Computed values

InIr2Y2 (Immm) by vdW-DF2 -> average volume per atom 23.4 Å³/atom
ordered Mg0.25Hg0.75Se0.25Te0.75 (R3m) by LDA -> average volume per atom 32.0 Å³/atom
Zn2RuGe (P6_3/mmc) by PBEsol -> average volume per atom 15.1 Å³/atom
epsilon-tricobalt nitride by HSE06 (remark: doubtful) -> average volume per atom 11.2 Å³/atom
Cu2Ag2SnSb (P4mm) by MACE-MPA-0 (machine-learned potential) -> average volume per atom 18.7 Å³/atom
L12 AgPt3 (Pm-3m), uniaxial strain ∥ [110]: +1% by PBEsol -> average volume per atom 15.3 Å³/atom; vs measured: unstrained AgPt3 (Pm-3m): volume 14.83 Å³/atom (diffraction)
TaNbGe (Fmmm) by r2SCAN -> average volume per atom 16.9 Å³/atom
Al4PSb3 (I-42m) by HSE06 -> average volume per atom 26.8 Å³/atom
Ba5Mg (P4/mmm) by r2SCAN -> average volume per atom 58.8 Å³/atom
BiIn2Sb (P-4m2) by PET-OMAD-S (machine-learned potential) -> average volume per atom 36.2 Å³/atom
RbKO (P42/mmc) by PBEsol -> average volume per atom 23.3 Å³/atom
Al2NiRh (Fm-3m) by SevenNet-l3i5 (machine-learned potential) -> average volume per atom 12.9 Å³/atom
CsCl-type LaMg by r2SCAN -> average volume per atom 31.4 Å³/atom; vs measured: volume 31.17 Å³/atom (diffraction)
Li3O (P-31m) by HSE06 -> average volume per atom 14.6 Å³/atom
Ga2MgSr (Fm-3m) by MACE-MPA-0 (machine-learned potential) -> average volume per atom 23.6 Å³/atom
Ag5Nb (P4/mmm) by LDA -> average volume per atom 16.2 Å³/atom